First-principles data

F6RhSb in R-3 by HSE06 hybrid DFT -> formation energy -2.1 eV per atom
AlCo5Ga4 in P4/mmm, +0.75% axial strain in the [110] direction by PET-OMat-S (machine-learned potential) -> volume 12 Å³ per atom
AlAu2Y in Fm-3m by DFT-LDA -> density of states within about 0.2 eV of the Fermi level 0.410 states/eV per atom
HfNb4 in C2/m, at the lattice parameters of TiNb4 by HSE06 hybrid DFT -> calculated band gap 0.0 eV
P2YbZn2 in P-3m1 by MACE-MPA-0 (machine-learned potential) -> volume 19 Å³ per atom; vs lab value: volume 19.02 Å³/atom (diffraction)
GaO3Sc in Cmcm by SevenNet-0 (machine-learned potential) (remark: without LO-TO splitting) -> highest zone-center phonon 629 cm⁻¹
Co6NiRu in Pmm2 by r2SCAN meta-GGA -> density of states within about 0.2 eV of the Fermi level 0.864 states/eV per atom, spin polarisation near the Fermi level -54.20 %, largest spin moment on one atom 1.915 μB
PuSb (plutonium monoantimonide) in Fm-3m, +2.25% isotropic strain within the (001) plane by HSE06 hybrid DFT -> density of states within about 0.2 eV of the Fermi level 0.162 states/eV per atom, spin polarisation near the Fermi level 60.33 %, largest spin moment on one atom 4.833 μB; vs lab value: unstrained PuSb (Fm-3m): ordered moment 0.63 μB (for Pu)